First-principles data

- clean RuAl(110) slab, C atom (bonded to H and 2 C, and to Ru of the surface) of intact adsorbed NiCp2, 1.00 nm⁻² coverage: RPBE ΔSCF on r2SCAN+rVV10 geometries (remark: its lab check passed, but had no case like this; partly dissociated, with a bond stretched by over 18%) core-level C 1s binding energy (from the Fermi level, calibrated to one measured line) 283.95 eV
- Pb-doped antipolar orthorhombic Pbca Hf0.5Zr0.5O2 with 3.12% Pb on the cation sites and 1.56% charge-compensating O vacancies on the O sites, fully relaxed, single Zr16Hf15PbO63 SQS: HSE06 on r2SCAN+rVV10 geometries (remark: not checked against measurements) energy relative to the polar Pca21 phase -6.9 meV per formula unit
- amorphous oxide of In and Ga in the atomic ratio 1:5, O atom (neighbours Ga at 1.89 Å (which has 5 O), In at 2.11 Å (6 O), In at 2.14 Å (5 O); 2.81 Å from the defect) at an O vacancy holding one H (charge -1; as H on metal; the missing O was bonded to 1 In and 2 Ga; nearest metals Ga at 1.9 Å, In at 2.0 Å, Ga at 2.4 Å, Ga at 3.4 Å and Ga at 3.6 Å): LAK ΔSCF on r2SCAN geometries (remark: not checked against measurements; a learned potential made the glass; metals trap two of the electrons, and in HSE06 such forms are almost never as stable as charge +1; without the cell's charged background, about 0.2 eV higher per unit of positive charge) core-level O 1s binding-energy shift (relative to its element's mean in the defect-free film) -0.82 eV
- amorphous Al2O3 with 7.2 OH per nm², trimethylamine adsorbed, 1.11 nm² cell: r2SCAN+rVV10 (remark: one patch of a glass that a learned potential made; the slab has a lower form) change in the cell's dipole moment on adsorption (positive if its positive end points outward) 0.35 e Å, zero-point correction to the adsorption energy 0.11 eV, harmonic entropy of adsorption (250 °C, 1 bar) -175 J/(mol K)
- β-Si3N4 (P63/m), Mg on Si's site, charge -2, Cs symmetry: r2SCAN mean distance from Mg to 4 N neighbours (for the defect's Mg) 1.940 Å, net spin moment 0 μB
- the gas-phase silylation Pt(MeCp)(CH3)3 + SiH2Cl2 → Pt(SiHCl2)(MeCp)(CH3)2 + CH4: r2SCAN-D4//ωB97X-D3(BJ) (remark: not checked against measurements; DFT didn't confirm the whole path; part of the path wasn't followed, so the barrier may be higher) transition-state enthalpy at 298 K (relative to the separated reactants, singlet path, step 2 of 2) 83.7 kJ/mol
- *CH3OH + *Cl → *CH3O + *HCl on Ni(111): rev-vdW-DF2 (remark: not checked against measurements) reaction energy (each species adsorbed separately) 1.10 eV
- bare Ir(111), O atom (bonded to H and C, and to Ir of the surface) of intact adsorbed iPrOH, coverage 0.98 per nm²: RPBE ΔSCF on r2SCAN+rVV10 geometries (remark: not checked against measurements) core-level O 1s binding-energy shift (relative to O bonded to H and C in gaseous iPrOH, after adding the adsorbate-free surface's work function) -0.55 eV
- gas-phase dissociation BCl(NEt2) → B(NEt2) + Cl: PBE0-D3(BJ)//ωB97X-D3(BJ) (remark: not checked against measurements) bond dissociation energy at 0 K 4.02 eV
- clean NiSi(010) surface (indexed in Pnma with b as the shortest axis), surface Si atom (bonded to H, 4 Ni and Si; 0.1 Å above the adsorbate-free surface's top heavy atom) beside reacted B2H6 (split into B2H5 (on Ni and Si) and H (on Si)), 0.89 nm⁻² coverage: r2SCAN+rVV10 (remark: the thin slab distorts; the surface is metastable, as it has a lower form; other products may be lower) bond length Si-H 1.50 Å, shortest bond length Si-Ni 2.28 Å, longest bond length Si-Ni 2.46 Å, bond length Si-Si 2.46 Å
- rhombohedral MoF3 (R-3c): rev-vdW-DF2 (remark: has imaginary modes; open d shells are described poorly without a U) volume 14 Å³ per atom; vs measured: volume 14.10 Å³/atom (diffraction)
- monoclinic ZrO2(001) after fluorination, with 7.5 F atoms/nm² in bridge sites, surface Zr atom (bonded to 4 O and 2 F; 1.1 Å below the surface's top heavy atom; one of 4 alike): r2SCAN ΔSCF on r2SCAN+rVV10 geometries (remark: its lab check passed, but had no case like this; less sure for a transition metal in a compound) core-level Zr 3d5/2 binding-energy shift (relative to the substrate's own line) 0.18 eV, initial-state part of the Zr 3d5/2 shift (relative to the substrate's own line) -0.17 eV, final-state (screening) part of the Zr 3d5/2 shift (relative to the substrate's own line) 0.35 eV
- (100) face of β-ZrF4, reaction Zr* + F* + Zn(C2H5)2(g) → Zr(C2H5)* + ZnF(C2H5)(g) at a top Zr atom (originally bonded to 6 F), 1.54 nm² surface cell: r2SCAN+rVV10 (remark: not checked against measurements) reaction energy of the ligand's uptake 0.80 eV
- aqueous deprotonation reaction [VO(H3SiO4)(OH)(H2O)3]⁺ → [VO(H3SiO4)(OH)2] + H⁺ + 2 H2O, ligand, in any protonation state: silicate: ωB97M-V/C-PCM//B3LYP-D4 with no outer waters and a literature proton hydration energy (remark: the same calculation in ωB97M-V/SMD missed its lab check) pKa at 25 °C -11.7
- H3PO4-aided breaking of the Si-F bond of Si(OH)3-F by H2O under aqueous conditions, extra explicit waters: 3, etchant: 1 M, mechanism: associative: r2SCAN-D4/SMD//B3LYP-D4 (remark: this method missed its lab check) Gibbs energy of the reactant complex relative to the separated reactants (25 °C) 3.1 kJ/mol, Gibbs energy of the first transition state relative to the separated reactants (Si-O forms, 25 °C) 43.7 kJ/mol, Gibbs energy of the first intermediate relative to the separated reactants (adduct, 25 °C) 35.5 kJ/mol, Gibbs energy of the second intermediate relative to the separated reactants (adduct, 25 °C) 46.7 kJ/mol, Gibbs energy of the third transition state relative to the separated reactants (Si-F breaks and H transfer, 25 °C) 65.6 kJ/mol, Gibbs energy of the product complex relative to the separated reactants (25 °C) 29.7 kJ/mol
- orthorhombic PdSi (Pnma), Pd_Si-V_Si pair: RPBE + transition-state theory with r2SCAN vibrations (remark: the same calculation in r2SCAN missed its lab check on diffusion in compounds; a lower path may exist) log10 of the defect's own diffusion coefficient in cm²/s at 300 °C (along a) -11.1